HSE06 predicts that CdCN₂ in R3̄m has a lattice constant a of 3.578 Å, a lattice constant c of 14.53 Å, a density of 4.715 g/cm³ and a mean distance to the nearest neighbour of 1.516 Å. Experimentally, it has a = 3.532, c = 14.555 Å (diffraction).
r²SCAN predicts that Ba₂SrNBi in P4/mmm has a lattice constant a of 5.534 Å, a lattice constant c of 5.283 Å, a density of 6.008 g/cm³ and a mean distance to the nearest neighbour of 2.928 Å.
r²SCAN gives Cu₂SrO₂ in I4₁/amd (+1% strain applied along the [001] axis) a lattice constant a of 5.431 Å, a lattice constant c of 9.941 Å, a density of 5.588 g/cm³, a mean distance to the nearest neighbour of 1.972 Å, a shortest distance from Cu to its first shell of neighbours of 1.845 Å and a longest distance from Cu to its first shell of neighbours of 1.845 Å. When unstrained Cu2SrO2 (I41/amd) is measured, a = 5.48 Å (single crystal, X-ray diffraction) and the density is 5.54 g/cm³ (single crystal, X-ray density, X-ray diffraction).
r²SCAN gives CdZn₅Te₆ in P31m a lattice constant a of 7.559 Å, a lattice constant c of 7.181 Å, a density of 5.631 g/cm³ and a mean distance to the nearest neighbour of 2.660 Å.